At the r²SCAN level, Hf<sub>2</sub>AlC MAX phase (P6<sub>3</sub>/mmc, #194) shows an a-axis length of 3.265 Å, a c of 14.34 Å, a crystallographic density D<sub>x</sub> of 9.937 g/cc, a mean NN distance of 2.446 Å and a minimum atomic pair distance r<sub>min</sub> of 2.261 Å. Measurements on it find a = 3.276, c = 14.363 Å and a density of 9.94 g/cm³ (theoretical density from lattice parameters).
At the r²SCAN level, an O<sub>C</sub> center (next to 6 V) in Nb<sub>5</sub>V<sub>3</sub>C<sub>3</sub>N<sub>5</sub> (P3m1, #156) (16.7% O-doped) shows an a-axis length of 2.917 Å, a c of 22.27 Å, a ⟨d⟩ from the doped site to its 6 NNs of 2.161 Å and a ΔV<sub>atom</sub>/V<sub>atom</sub> of -0.102 %.